Crystal; Space group; Case; Functional; Result; measured
CuLaSe2; P21/c; -; r2SCAN+rVV10; atomic volume 22.9 A^3/atom; volume = 23.06 Å³/atom (diffraction)
BiIO6Th; P21/c; -; HSE; "computed minimum direct band gap 4.18 eV; computed band gap including spin-orbit coupling 3.33 eV"; -
NbH; Cccm; -; r²SCAN; "signed spin polarisation of the current (majority +, minority −) 0.0 %; min. plasma freq. over all directions 5.38 eV; maximum plasma frequency over all directions 5.93 eV; resistivity–mean free path product 11.6 10⁻¹⁶ Ω m²; ρλ along the best axis 10.7 10⁻¹⁶ Ω m²; ρ × λ (worst-case axis) 12.7 10⁻¹⁶ Ω m²"; -
AlI5; P63/mcm; -; r²SCAN; "optical transmission window width above the lowest-energy plasmon 1.37 eV; width of the photon-energy interval showing hyperbolic behaviour 1.84 eV; chroma C* 38; lightness in CIE L*a*b* colour space 66; a* (+ red, − green) -11; b* component in CIE L*a*b* color space 37"; -
Ag4Cu2MgPr2; C2/m; -; a learned potential, at 300 K with vibrations, on a structure that the potential relaxed and DFT didn't; vibrationally corrected equilibrium volume at room temperature (machine learning interatomic potential) 19.65 A^3/atom; -
K2Se2Te; Cmc21; -; r²SCAN; electronic dielectric constant 7.66; -
CeKNbO6Sr; F-43m; -; HSE; computed electronic band gap 4.06 eV; -
LuGeF7; P21/c; -; HSE; computed electronic band gap 8.37 eV; -
triclinic copper(II) tungstate; -; -; r²SCAN; "calculated density 7.74 g/cc; formation energy ΔE_cp relative to the most competing phases 2 meV atom⁻¹; cohesive energy E_c 5.65 eV per atom"; density = 7.5 g/cm³ (298 K)
TlOH (thallous hydroxide); P213; -; r2SCAN+rVV10; "pressure coefficient of the mean refractive index 62.75 10⁻³ per GPa; maximum stress-optic constant C 49.7 per TPa; maximum M_2 (longitudinal acoustic mode) 212.72 10⁻¹⁵ s³/kg; maximum Brillouin figure of merit n⁷p²/(ρv) 885 10⁻⁹ m² s/kg"; -
BrISe; Cm; gap: HSE06, wavelength: 589, thickness: 500; r2SCAN with independent particles and HSE06's gap, where absorption reaches 1 per μm; optical absorption edge taken at α = 1 μm⁻¹ 1.52 eV; -
Li4Mg2N2O; P3m1; -; r2SCAN+rVV10; atomic volume 9.8 A^3/atom; -